Computed values

formula & space group & system & method & volume [Å³ per atom] & experimental value \\
\hline
BiNiSe₃ & C2/m, No. 12 & pressure: 4.5 GPa & rVV10 & 22.6 & - \\
MgTi₂O₄ & I4/mmm, No. 139 & - & SevenNet-0 (machine-learned potential) & 10.6 & - \\
Sn₃Si₅ & R3m, No. 160 & - & PET-OMAD-S (machine-learned potential) & 25.0 & - \\
Ta₄Co₇Ge₆ & Im3̄m, No. 229 & - & DFT-PBE & 13.6 & - \\
Fe₂GaSb & P2₁, No. 4 & - & SevenNet-0 (machine-learned potential) & 14.5 & - \\
MgCuW₂O₈ & P2, No. 3 & - & DFT-PBE & 11.3 & - \\
2H-TaS₂ & - & pressure: 3 GPa & PBE+D3(BJ) & 18.0 & TaS2 (P63/mmc) at ambient pressure: volume 19.18 Å³/atom (diffraction) \\
Ti₂SnO₆ & C222, No. 21 & - & DFT-PBE & 21.4 & - \\
Cu₂ZnSnSe₄ & I4̄2m, No. 121 & -1.2% isotropic strain within the (001) plane & DFT-r2SCAN & 22.9 & unstrained Cu2ZnSnSe4 (I-42m): volume 22.93 Å³/atom (diffraction) \\
trigonal Te & - & [11̄00] axis strained uniaxially by +2.25% & PBE+D3 & 34.2 & unstrained Te (P3121): volume 33.99 Å³/atom (diffraction) \\
AuSn₂ & Fm3̄m, No. 225 & - & MACE-MPA-0 (machine-learned potential) & 26.2 & AuSn2 (Pbca): volume 23.88 Å³/atom (diffraction) \\
Fe₃Co₄Pt₅ & Pmmm, No. 47 & - & DFT-PBE & 13.4 & - \\